Calculated properties

| compound | space group | case | functional | remark | result | lab value |
|---|---|---|---|---|---|---|
| Au1 Ga1 Te2 | P4/nmm | - | r2SCAN+rVV10 | - | calculated band gap 0.00 eV | - |
| c-ZrO2 | - | P = 10 GPa | WC | - | hole mass (harmonic mean over directions) 0.703 m_e | - |
| Al2 N7 Sc4 Y1 | I4mm | (100) in-plane biaxial strain of -2.4% | PBE | - | lattice constant c 30.42 Å; density 4.547 g/cm³; mean distance to the nearest neighbour 2.083 Å; shortest distance from N to its first shell of neighbours 1.996 Å; longest distance from N to its first shell of neighbours 2.376 Å; strain normal to the (100) plane 1.261 % | - |
| Ga1 P1 | - | - | PBE+D3 | doubtful | electron effective mass 0.20 m_e | electron mass = 0.25 m_e (n-type, cyclotron mass, B along [100], pulsed-field cyclotron resonance) |
| chalcopyrite CuGaSe2 | - | (001) in-plane biaxial strain of +0.75% | LDA | - | strain normal to the (001) plane -0.930 % | - |
| shandite Ni3Sn2S2 | - | P = 10 GPa | MACE-MPA-0 (machine-learned potential) | - | volume 14.9 Å³/atom | Ni3Sn2S2 (R-3m) at ambient pressure: volume = 16.25 Å³/atom (diffraction) |
| pyrophanite (MnTiO3) | R-3 | (0001) in-plane biaxial strain of -3% | rigid-ion Morse (force field) | - | energy relative to the unstrained cell 24.16 meV/atom; mean in-plane stress, positive in tension -11.94 GPa | - |
| ordered Mg0.375Zn0.625O | Cm | (100) in-plane biaxial strain of -2.25% | PBEsol | - | volume 11.6 Å³/atom | - |
| K2Na2PBr | P4mm | - | PET-MAD-S 1.6 (machine-learned potential) | - | elastic constant C44 7.19 GPa; Poisson's ratio (Hill average) 0.277; longitudinal speed of sound in a polycrystal 3.638 km/s; transverse speed of sound in a polycrystal 2.020 km/s; elastic Debye temperature 213.7 K | - |
| Ge3Si13 | Cm | -2% uniaxial strain along [100] | Tersoff (force field) | - | energy relative to the unstrained cell 4.215 meV/atom; uniaxial stress, positive in tension -3.298 GPa | - |
| La1 O1 S1 | Cmce | (001) in-plane biaxial strain of -2.25% | PET-OMAD-S (machine-learned potential) | - | energy relative to the unstrained cell 7.165 meV/atom; mean in-plane stress, positive in tension -2.362 GPa | - |
| Ge1 Mg1 O6 Ti2 | R3 | - | SevenNet-l3i5 (machine-learned potential) | without LO-TO splitting | highest zone-center phonon 618 cm-1 | - |
| B2 Mo1 Re1 | I41md | - | LAK | - | density of states within about 0.2 eV of the Fermi level 0.537 states/eV per atom | - |
| TiTaNbCo9 | P4mm | - | PW91 | - | density of states within about 0.4 eV of the Fermi level 1.093 states/eV per atom | - |
| Lu1 Nb1 O8 Si2 | I-4m2 | (001) in-plane biaxial strain of +3% | HSE06@PBE | - | calculated smallest direct gap 4.927 eV | - |
| 6H-ZnS | - | (0001) in-plane biaxial strain of -1.5% | PET-OMat-S (machine-learned potential) | - | energy relative to the unstrained cell 4.313 meV/atom; mean in-plane stress, positive in tension -2.290 GPa | - |
| C3 Nb1 W1 Zr1 | P3m1 | - | PET-OMAD-S (machine-learned potential) | - | volume 11.2 Å³/atom | - |
| Au | - | - | AM05 | - | volume 16.9 Å³/atom | volume = 16.88 Å³/atom (293 K, diffraction) |
| Bi1 Sb7 | R3m | - | MACE-MPA-0 (machine-learned potential) | - | bulk modulus 35 GPa | - |
| ordered Cd0.5Hg0.5Cl2 | - | sheet | LDA | - | electron affinity 4.95 eV | - |
| BiScH6 | Fm-3m | - | PBEsol | - | electron effective mass 1.38 m_e | - |
| Bi2 S1 Te2 | - | sheet | LDA (VWN)+SOC | - | calculated smallest direct gap 0.419 eV | - |
| Ni1 Si1 Ti1 | P-62m | - | SevenNet-0 (machine-learned potential) | without LO-TO splitting | highest zone-center phonon 392 cm-1 | - |
| 4H-GeC | P63mc | +2% biaxial strain in the (0001) plane, other dimensions held | GFN1-xTB (tight binding) | - | electron effective mass 0.31 m_e | - |
| Pb3 S1 Se1 Te1 | P3m1 | - | r2SCAN | - | shear modulus (Hill average) 28.42 GPa; Young's modulus (Hill average) 71.58 GPa; elastic constant C11 85.90 GPa; elastic constant C12 26.60 GPa; elastic constant C13 37.52 GPa | - |
| Ca2 Cl7 K3 | I4/mmm | - | revPBE+D3(BJ) | - | hole mass (harmonic mean over directions) 2.271 m_e | - |
| Cr1 Nb1 Si1 | P-62m | uniaxial strain ∥ [11-20]: +1.6% | TPSS | - | density of states within about 0.2 eV of the Fermi level 0.521 states/eV per atom; energy relative to the unstrained cell 3.007 meV/atom; uniaxial stress, positive in tension 4.449 GPa | - |
| Mo1 Nb1 S6 V2 | R3 | (0001) in-plane biaxial strain of +1.5% | r2SCAN | doubtful: it relaxed to a cell whose proportions differ from the given one's by over 8% | magnetic moment 0.46 μB/atom | - |
| Hf2VTiO8 | Pmm2 | - | PBEsol | - | volume 10.2 Å³/atom | - |
| Cr4 Fe1 Mg1 O8 | Imm2 | - | r2SCAN | - | largest spin moment on one atom 3.565 μB | - |
| Fe1 Se4 Ta1 | - | sheet, uniaxial strain εxx = +1.2%, x ∥ shortest lattice vector | PBEsol | - | density of states within about 0.2 eV of the Fermi level 0.293 states/eV per atom | - |
| α-quartz SiO2 | P3121 | - | HSE06 | - | calculated band gap 7.50 eV | band gap = 9.0 eV (quartz, approximate) |